DFT results

[PET-OMat-S (machine-learned potential)] SnNiCa (P4/nmm, No. 129) (remark: without LO-TO splitting): highest optical phonon frequency at Γ = 199 cm-1
[DFT (r2SCAN)] V (Im-3m): density of states within about 0.4 eV of the Fermi energy = 1.611 states/eV per atom, orientationally averaged unscreened plasma frequency = 8.201 eV, ρ × λ (directional average) = 3.534 10⁻¹⁶ Ω m² [experiment: plasma energy 5.2 eV]
[SevenNet-0 (machine-learned potential)] NiBa (P6_3/mmc, No. 194): formation energy per atom = 0.04 eV atom⁻¹
[HSE06+D3(BJ)] In3TlH4O4 (P1, No. 1) (remark: without LO-TO splitting): highest optical phonon frequency at Γ = 4241 cm-1
[DFT (LDA)] YLu2Cd3 (P-3m1) (remark: doubtful: it includes the strain energy of another functional's geometry): formation energy referenced to the Pm-3m phases of YCd and LuCd = -0.172 meV atom⁻¹
[DFT-PBEsol] EuAg4Sb2 (R-3m): net magnetic moment μ = 0.98 μB/atom [experiment: saturation moment per atom 0.9857 μB (trigonal CaCu4P2-type, single crystal, in a saturating field, 2 K, VSM magnetisation)]
[hybrid DFT (HSE06)] Rh2IrTi3 (P4/mmm, No. 123) (remark: without LO-TO splitting): highest optical phonon frequency at Γ = 307 cm-1
[PET-OMAD-S (machine-learned potential)] Ir2Si (Fm-3m, No. 225): volume = 14.5 Å^3/atom
[DFT-PBEsol] cobalt phosphosulfide (Pmn2_1, No. 31), uniaxially strained by +2% along [100], zero transverse strain: lowest ω_opt(Γ) (< 0 if imaginary) = 194.8 cm-1
[hybrid DFT (HSE06)] Ge4S5O3 (P1, No. 1): longitudinal sound speed in the polycrystalline material = 3.788 km s⁻¹, S-wave velocity of the polycrystalline material = 2.415 km s⁻¹, elastic Debye temperature θD = 284.5 K
[hybrid DFT (HSE06)] BaSe2S (P-421m): lattice constant a = 7.185 Å, lattice constant c = 4.359 Å, calculated density = 4.832 g/cc, nearest-neighbor distance averaged over all atoms = 2.506 Å, minimum first-shell coordination distance d_min of S = 2.228 Å, longest S bond length in the first coordination shell = 2.228 Å
[DFT-PBEsol] CuPt2B (P-3m1, No. 164): C13 = 195.5 GPa, C33 = 228.6 GPa, C44 = 107.2 GPa, orientationally averaged unscreened plasma frequency = 5.271 eV, in-plane Drude plasma frequency = 4.673 eV, intraband plasma energy for polarisation parallel to the c axis = 6.299 eV
[AM05] AuAlO2 (Pna21) (remark: doubtful: it relaxed to a cell whose proportions differ from the given one's by over 8%): volume = 13.4 Å^3/atom
[DFT-PBEsol] Au3CuV2Nb4 (Amm2, No. 38) (remark: doubtful: it relaxed to a cell whose proportions differ from the given one's by over 8%): density of states within about 0.4 eV of the Fermi energy = 0.710 states/eV per atom, Hill shear modulus = 52.59 GPa, Young's modulus E in the Hill approximation = 144.8 GPa, formation energy referenced to the I4/mmm phases of Nb2VAu2 and Nb2VCu2 = 1.307 meV atom⁻¹, ν (Hill average) = 0.377, longitudinal sound speed in the polycrystalline material = 4.749 km s⁻¹
[DFT-PBEsol] Zr2Ta3Al (Cmmm): S-wave velocity of the polycrystalline material = 1.758 km s⁻¹, elastic Debye temperature θD = 223.2 K
[HSEsol+SOC] InPt7 (Fm-3m, No. 225): calculated energy gap = 0.00 eV